Simulation summary

compound & symmetry & system & expt. & theory & remark & result \\
\hline
copper silver sulfide (AgCuS) & Cmcm, No. 63 & - & AgCuS (room-temperature orthorhombic (beta), Cmc21): band gap = 1.25 eV (powder, 300 K, diffuse reflectance) & HSE06 & - & calculated band gap 1.10 eV \\
ordered Sc0.5Al0.5N(11-20) surface & R-3m, No. 166 & d_slab = 7.6 Å & - & BLYP & doubtful: it includes the strain energy of another functional's geometry & surface energy 2.45 J/m² \\
C54 RuAl2 & - & Cd atom occupying an Al lattice site, substituted fraction x = 1/16 & - & r2SCAN & - & lattice constant a 4.721 Å; lattice constant b 8.020 Å; lattice constant c 8.871 Å; mean distance from the doped site to its 10 nearest neighbours 2.717 Å; change in volume per atom 1.924 % \\
CoAuAs2S2(100) surface & P2_1, No. 4 & d_slab = 11.8 Å & - & PBE & - & calculated band gap 0.00 eV \\
Zn2Ti3O8 & R-3m, No. 166 & - & - & PBEsol & - & calculated band gap 1.93 eV \\
ordered W0.5Mo0.5N(100) surface & Imm2, No. 44 & d_slab = 4.3 Å & - & PBE & - & calculated band gap 0.00 eV \\
Li2O & R-3m & N substituting for O, under +2% of biaxial strain in the (111) plane, 25% N & - & rSCAN & - & net spin moment of the cell 1 μB; largest spin moment on one atom 0.648 μB \\
MoW2S6 & Cm, No. 8 & two-dimensional crystal, 1L nanosheet & - & HSE06@PBE & - & electron affinity 3.75 eV \\
HfZrS3Te & Cm & - & - & rVV10 & - & volume 25.5 Å³ per atom \\
AuTe2I & Pmma & - & - & optB88-vdW & - & density of states within about 0.4 eV of the Fermi level 0.290 states/eV per atom \\
MgZnSiO4 & I212121 & In substituting for Zn, 1 in 4 & - & PET-OMat-S (machine-learned potential) & - & substitution energy 1.63 eV \\
TiVCo2Si2 & Pmn2_1, No. 31 & neutral Si antisite on the Co site (site 2 of 2), 24 atoms per supercell, pure elements as reference & - & optB86b-vdW & doubtful: it includes the strain energy of another functional's geometry & formation energy 0.75 eV \\
CuTiGe(100) surface & Cmcm, No. 63 & d_slab = 5.6 Å & - & PET-MAD-S 1.6 (machine-learned potential) & - & surface energy 1.88 J/m² \\
Hf3ZrNb4N8 & P-6m2, No. 187 & O atom occupying a N lattice site (next to 3 Hf and 3 Nb), substituted fraction x = 1/16 & - & WC & - & density of states within about 0.4 eV of the Fermi level 0.354 states/eV per atom \\
V2NbN3 & P-6m2, No. 187 & neutral N interstitial, 24-atom simulation cell & - & PBE & - & density of states within about 0.4 eV of the Fermi level 0.305 states/eV per atom \\
ordered Ga0.8Al0.2As(100) surface & Imm2, No. 44 & d_slab = 6.0 Å & - & PBE & - & ionization energy 5.01 eV \\
Cd4TeSSe2 & Cm, No. 8 & - & - & Stillinger-Weber (force field) & - & shear modulus (Hill average) 29.09 GPa; Young's modulus (Hill average) 73.50 GPa; highest zone-centre vibration of the computed cell 347.7 cm⁻¹; energy of mixing from Cd2SSe and Cd2TeSe in the Cm structure 14.03 meV/atom; Poisson's ratio (Hill average) 0.264; longitudinal speed of sound in a polycrystal 4.020 km/s \\
ordered In0.5Ga0.5N(010) surface & R-3m, No. 166 & d_slab = 9.5 Å & - & LDA & doubtful: it includes the strain energy of another functional's geometry & surface energy 1.62 J/m² \\
YZnAsO & P4/nmm & (100) surface, 4.0 Å film & - & PBE & - & surface energy 0.68 J/m² \\
monoclinic indium digermanate(110) surface & - & d_slab = 5.3 Å & - & PBE & - & surface energy 0.80 J/m² \\
Nb2W2S5Se3 & P3m1, No. 156 & Bi atom occupying a S lattice site (site 1 of 5), substituted fraction x = 1/15 & - & vdW-DF & - & density of states within about 0.4 eV of the Fermi level 0.331 states/eV per atom \\
Na2In3SnPb2 & Pmmm, No. 47 & - & - & PBEsol & - & density of states within about 0.4 eV of the Fermi level 0.503 states/eV per atom \\
WGeSi & I4mm, No. 107 & In atom occupying a Ge lattice site, substituted fraction x = 1/9 & - & PET-MAD-S 1.6 (machine-learned potential) & - & substitution energy 1.31 eV \\
Hf4CN3 & Pm-3m, No. 221 & - & - & PBEsol & - & density of states within about 0.4 eV of the Fermi level 0.261 states/eV per atom \\
Ga2AlP2As(11-20) surface & P3m1, No. 156 & d_slab = 7.8 Å & - & PBE0@PBE & - & ionization energy 6.13 eV \\
LaY2NbO7 & Cmcm & - & - & PBE & - & formation energy -3.38 eV per atom \\
AgAsO2(001) surface & C2, No. 5 & d_slab = 12.6 Å & - & PBEsol & - & calculated smallest direct gap 2.321 eV \\
LiCuInGaO4 & P3m1, No. 156 & - & - & PBE & - & formation energy -1.41 eV per atom \\
FeCo2Si & Fm-3m, No. 225 & neutral Si antisite on the Fe site, 32 atoms per supercell, pure elements as reference & - & PET-OMat-S (machine-learned potential) & - & formation energy -0.46 eV \\
zirconium(III) chloride (ZrCl3) & P6_3/mcm, No. 193 & Ti atom occupying a Zr lattice site, substituted fraction x = 1/6 & - & PBE & doubtful: it includes the strain energy of another functional's geometry & substitution energy 0.37 eV \\
HfZr2TiO8 & I-4, No. 82 & - & - & PBE & - & calculated widest gap near the Fermi level 3.379 eV; calculated gap between filled and empty levels 3.379 eV \\
ordered Sn0.5Si0.5O2 & Pmn2_1, No. 31 & - & - & PBE & - & formation energy -1.88 eV per atom \\